Simulation summary

Compound; Space group; System; Theory; Remark; Result; observed
Sn4ZrY; No. 216; -; DFT-LDA; -; volume 24 Å³ per atom; -
NiWO4; P-1; -; HSE; not the ground state; largest spin moment on one atom 1.757 μB; NiWO4 (P2/c): ordered moment = 2.25 μB (for Ni, by neutron diffraction, on a single crystal)
K2BrCl; No. 65; -; HSE; -; computed smallest direct gap 5.482 eV; -
BSCl; P21/m; -; vdW-DF3-opt1; -; lowest optical phonon at the zone centre (negative if imaginary) 88.91 cm⁻¹; -
MgBaF2; No. 166; -; PET-MAD-S 1.6 (machine-learned potential); -; lowest optical phonon at the zone centre (negative if imaginary) 123.6 cm⁻¹; -
Mo4WNb; No. 65; -; GGA-PBEsol; -; volume 16 Å³ per atom; -
Ga2Al2As3Sb; C2; -3% biaxial strain in the (001) plane; HISS; -; computed band gap 1.7 eV; -
GaInAs2; No. 160; -; DFT-LDA; -; volume 25 Å³ per atom; -